Computed values

B1 AgCl was studied in PBE+D3, where its V/N equals 21.1 Å³ per atom. In the lab, it shows a volume of 21.33 Å³/atom (diffraction).
Cd2ZnS2Se (space group P3m1) (+3.6% uniaxial strain along [11-20]) was studied in SevenNet-0 (machine-learned potential), where its V/N equals 25.6 Å³ per atom.
Within rev-vdW-DF2, AuAlPBr (space group R3m) is found to have an electronic density of states near the Fermi level (within about 0.2 eV) of 0.281 states/eV per atom and a mean Fermi speed of 4.318 10⁵ m/s.
Within rVV10, ZnSiN2 (space group P-6m2) (on the lattice of ZnGeN2) is found to have an electronic density of states near the Fermi level (within about 0.2 eV) of 0.410 states/eV per atom and a mean Fermi speed of 3.119 10⁵ m/s.
Within rigid-ion Morse (force field), BaSrTi2O6 (space group R3m) (-3% biaxial strain in the (0001) plane) (remark: doubtful) is found to have a V/N of 11.9 Å³ per atom.
Within HSE06@PBE, InGa3N4 (space group P3m1) is found to have a computed minimum direct energy gap of 1.796 eV. Measurements on In0.25Ga0.75N (alloy, wurtzite, P63mc) find a band gap of 2.71 eV (film, spectroscopic ellipsometry).
Within PBE, CaZrO3 (space group Cm) (-2.4% biaxial strain in the (010) plane) (remark: doubtful) is found to have a direction-averaged hole mass mh (harmonic mean) of 3.952 m0.
alpha-PbO2-type SnO2 (space group Pbcn) (at 6 GPa) was studied in PW91 (remark: doubtful), where its direction-averaged hole mass mh (harmonic mean) equals 2.157 m0.
MgCdCuO3 (space group P3m1) was studied in MACE-MPA-0 (machine-learned potential), where its elastic stiffness coefficient c44 equals 16.92 GPa.
Within MACE-MPA-0 (machine-learned potential), LaScTa2S8 (space group Cm) is found to have a min. optical phonon freq. at Γ (imag. as negative) of -41.55 cm^-1.
ZnMn3O7 (space group R-3) (-2% biaxial strain in the (0001) plane) was studied in PBEsol, where its V/N equals 10.4 Å³ per atom.
Li2MgZnH6 (space group Fm-3m) was studied in PBEsol, where its direction-averaged hole mass mh (harmonic mean) equals 0.515 m0.
Within WC, MgMn4S6 (space group R-3) (remark: doubtful: it includes the strain energy of another functional's geometry) is found to have a formation energy from the elements of -0.70 eV/atom.
Within r2SCAN, Ti7NiSi8 (space group Pm) (remark: doubtful: it includes the strain energy of another functional's geometry) is found to have a formation energy from the elements of -0.65 eV/atom.
CaSnCl4 (space group P4/nmm) (at 3 GPa) was studied in rev-vdW-DF2, where its CBM effective mass equals 0.54 m0.
HfRuTiN3 (space group P3m1) was studied in MACE-MPA-0 (machine-learned potential), where its formation energy from the elements equals -1.05 eV/atom.
LaAg2 (space group P6/mmm) was studied in PW91, where its V/N equals 25.1 Å³ per atom.
In2PSb (space group P-4m2) (+1.2% shear strain between [100] and [001]) was studied in PBE0, where its computed bandgap equals 0.93 eV.
WP (space group I41md) (+3% uniaxial strain along [100]) was studied in PBEsol, where its computed bandgap equals 0.00 eV. When unstrained WP (B31, Pnma) is measured, the band gap is 0 eV (a metal, no gap).
rock salt SiC (space group Fm-3m) was studied in non-SCC DFTB (tight binding), where its E − E(Pmma) equals 498.9 meV atom⁻¹.
Within SevenNet-l3i5 (machine-learned potential), Zr2HfTiO8 (space group P1) (+1% biaxial strain in the (100) plane) is found to have a total energy per atom referenced to zero strain of 2.329 meV atom⁻¹ and a mean in-plane stress σ∥ (positive = tensile) of 3.099 GPa.
ZrS2 (space group P-3m1) was studied in LDA, where its min. optical phonon freq. at Γ (imag. as negative) equals 165.1 cm^-1.
Mo3Ir (space group Pm-3n) (+1.5% biaxial strain in the (110) plane, other dimensions held) was studied in r2SCAN, where its computed bandgap equals 0.00 eV. In the lab, unstrained Mo3Ir (Pm-3n) shows a band gap of 0 eV (a metal, no gap).
Ga4Br7 (space group R-3m) was studied in HSE06@PBE, where its computed bandgap equals 2.87 eV.
Within MACE-MPA-0 (machine-learned potential), MoReSe4 (space group P-6m2) (remark: doubtful: it includes the strain energy of another functional's geometry) is found to have a formation energy from the elements of -0.38 eV/atom.
VH (space group Fm-3m) (on the lattice of NiH) was studied in PBEsol (remark: without LO-TO splitting), where its highest phonon wavenumber at q = 0 (without LO–TO splitting) equals 1377 cm^-1.
Within PBE, InGa3Al2P6 (space group Pm) (+1.5% uniaxial strain along [010], other dimensions held) (remark: doubtful) is found to have a direction-averaged hole mass mh (harmonic mean) of 0.246 m0.
Within HSE06@PBE, CdH2O2 (space group P-3m1) (+4.5% uniaxial strain along [11-20]) is found to have a computed bandgap of 3.18 eV. As measured, CdH2O2 (P-3m1) has a band gap of 4.45 eV (nanostructure, 40 nm, optical absorption).
PdAs2 (space group I4/mmm) was studied in vdW-DF-cx, where its electronic density of states near the Fermi level (within about 0.2 eV) equals 0.429 states/eV per atom and its mean Fermi speed equals 7.744 10⁵ m/s.
Within PBEsol, spinel GeFe2O4 (+1.5% biaxial strain in the (111) plane, other dimensions held) is found to have a net spin moment of 1.14 Bohr magnetons per atom.
Cd2ZnTe3 (space group Imm2) (+0.75% uniaxial strain along [001]) was studied in PBEsol, where its V/N equals 32.0 Å³ per atom.
Within PET-MAD-S 1.6 (machine-learned potential), NbSiC2 (space group R3m) is found to have a G_Hill of 96.29 GPa, a VRH Young's modulus of 248.3 GPa, an elastic stiffness coefficient c11 of 347.5 GPa, an elastic stiffness coefficient c12 of 72.88 GPa, an elastic stiffness coefficient c13 of 138.9 GPa and an elastic stiffness coefficient c33 of 386.8 GPa.